GGA-PBEsol predicts that AuAlS2 (R-3m, no. 166) (remark: without LO-TO splitting) has a highest Γ-point phonon frequency of 473 cm^-1.

r2SCAN+D3(BJ) gives Bi3SbSe3Te3 (R3m, no. 160) an E_f of -0.32 eV per atom.

optB88-vdW gives RhPtAl2 (Pmmm, no. 47) a D(E) averaged from about 0.2 eV below to about 0.2 eV above E_F of 0.303 states/eV per atom and an average Fermi velocity of 7.354 10⁵ m/s.

r²SCAN predicts that rocksalt potassium fluoride (+1.6% biaxial strain in the (111) plane, other dimensions held) has a theoretical smallest direct gap of 6.732 eV. In experiments on unstrained KF (rocksalt, Fm-3m), the band gap is 10.7 eV.

vdW-DF-C09 gives AlBN2 (R3m) a theoretical smallest direct gap of 3.816 eV.

r²SCAN predicts that TiCoAl (I4mm, no. 107) (-0.5% uniaxial strain along [001]) has a basal-plane ρλ of 12.30 10⁻¹⁶ Ω m² and a ρλ figure of merit for c-axis transport of 14.39 10⁻¹⁶ Ω m².

r²SCAN predicts that AgGaS2 (Cc) has a mean atomic volume of 21.5 A^3/atom. As measured, AgGaS2 (I-42d) has a volume of 21.30 Å³/atom (diffraction).

HSE gives MgRuIn (Pmmm, no. 47) a shear sound speed (polycrystalline) of 2.760 km/s and a Debye characteristic temperature from elastic data of 336.4 K.

PET-OMAD-S (machine-learned potential) predicts that LuPt2Al3 (P6/mmm, no. 191) has an elastic stiffness c44 of 63.27 GPa, an isotropic Poisson ratio (VRH) of 0.296, a polycrystalline P-wave velocity of 4.467 km/s, a shear sound speed (polycrystalline) of 2.405 km/s and a Debye characteristic temperature from elastic data of 311.8 K.

HSE gives NaMg2GaO4 (I-42m, no. 121) a theoretical smallest direct gap of 4.860 eV.

HSE predicts that Cu2HgSnS4 (I-42m) (-1.6% uniaxial strain along [100]) has a theoretical VBM–CBM gap of 0.84 eV. In experiments on unstrained Cu2HgSnS4 (I-42m), the band gap is 0.83 eV (powder, UV/Vis/NIR diffuse reflectance).

GGA-PBEsol predicts that ordered Sn0.1Si0.7Ge0.2 (Cm, no. 8) has a mean atomic volume of 21.8 A^3/atom.

r²SCAN predicts that SrIrGe2 (R-3m, no. 166) has a D(E) averaged from about 0.2 eV below to about 0.2 eV above E_F of 0.550 states/eV per atom, an average Fermi velocity of 4.288 10⁵ m/s, a polarization-averaged intraband plasma energy of 4.021 eV, an in-plane Drude plasma frequency of 4.787 eV, an intraband plasma frequency ω_p (E ∥ c) of 1.631 eV and a mean ρ_0 × λ over crystal directions of 16.52 10⁻¹⁶ Ω m².

HSE gives NaPN2 (Fd-3m, no. 227) a mean atomic volume of 12.3 A^3/atom. In experiments on NaPN2 (I-42d), the volume is 10.78 Å³/atom (diffraction).

GGA-PBEsol gives VRuIr6 (P4/mmm, no. 123) a softest optical mode frequency at q = 0 (negative if unstable) of 114.1 cm^-1, a phonon contribution to the basal-plane electrical resistivity at 300 K of 12.43 micro-ohm cm, a c-axis resistivity due to electron-phonon scattering at 300 K of 12.84 micro-ohm cm, a λ_e-ph of 0.422 and an electronic mean free path at T = 300 K of 5.820 nm.

HSE12s+SOC gives NiBiIn4 (P4/mmm, no. 123) a D(E) averaged from about 0.2 eV below to about 0.2 eV above E_F of 0.373 states/eV per atom.

r2SCAN+D4 predicts that Sr2SiF8 (C2/m) (+3% uniaxial strain along [001]) has a mean atomic volume of 14.2 A^3/atom.

r²SCAN predicts that Na8SeS3 (Pm-3m) has a volumetric mass density of 2.111 g/cc, an average nearest-neighbor distance ⟨d_NN⟩ of 2.832 Å, a lattice constant a of 6.561 Å, an average distance between Se and its 8 nearest neighbours of 2.882 Å and an average distance between S and its 8 nearest neighbours of 2.828 Å.

mBEEF predicts that BeCdSe2 (Cm) (-1.5% biaxial strain in the (010) plane) has a total energy per atom referenced to zero strain of 4.274 meV per atom and an average in-plane stress (tensile positive) of -1.953 GPa.

DFT-LDA predicts that ZrNi2Si2 (I4/mmm, no. 139) (at 7.5 GPa) has a D(E) averaged from about 0.2 eV below to about 0.2 eV above E_F of 0.562 states/eV per atom.

HSE gives IrNiSi2 (Pmc2_1, no. 26) a theoretical VBM–CBM gap of 0.00 eV.

DFT-LDA gives RbKIn2PbSn (Imm2, no. 44) (remark: doubtful) a D(E) averaged from about 0.4 eV below to about 0.4 eV above E_F of 0.295 states/eV per atom.

PBEsol+D3(BJ) gives GaAlN2 (P4/mmm) (+2% biaxial strain in the (100) plane, other dimensions held) a total energy per atom referenced to zero strain of 13.71 meV per atom and an average in-plane stress (tensile positive) of 12.28 GPa.

HSE gives CoNiAl4 (P4/mmm, no. 123) (remark: doubtful) a ΔE_mix vs. Fm-3m CoAl2 and Fm-3m NiAl2 of -4.939 meV per atom.

HSE gives Pt7Au (Fm-3m) a D(E) averaged from about 0.2 eV below to about 0.2 eV above E_F of 0.967 states/eV per atom.

revTPSS predicts that BaCaF2Br2 (P4mm, no. 99) has an orientationally averaged effective hole mass (harmonic average) of 1.227 m0.

GGA-PBEsol gives NaLi2AcP2 (P-3m1, no. 164) (-4.5% biaxial strain in the (0001) plane) a softest optical mode frequency at q = 0 (negative if unstable) of 109.0 cm^-1.

r²SCAN predicts that Ca2Pd4SiGeP2 (Amm2, no. 38) has a softest optical mode frequency at q = 0 (negative if unstable) of 81.98 cm^-1.

r2SCAN+D3(BJ) predicts that Nb2SnS3Se3 (P3m1) (remark: without LO-TO splitting) has a highest Γ-point phonon frequency of 379 cm^-1.

GGA-PBEsol predicts that MgHg2Zn3O6 (P3m1, no. 156) has a bulk modulus B of 117 GPa.

rev-vdW-DF2 gives BaCu2GeSe4 (I222, no. 23) (-1.5% biaxial strain in the (001) plane) a total energy per atom referenced to zero strain of 2.484 meV per atom and an average in-plane stress (tensile positive) of -0.974 GPa.

AM05 gives LuScO3 (lutetium scandate) (P2_1/m, no. 11) an orientationally averaged effective hole mass (harmonic average) of 1.030 m0.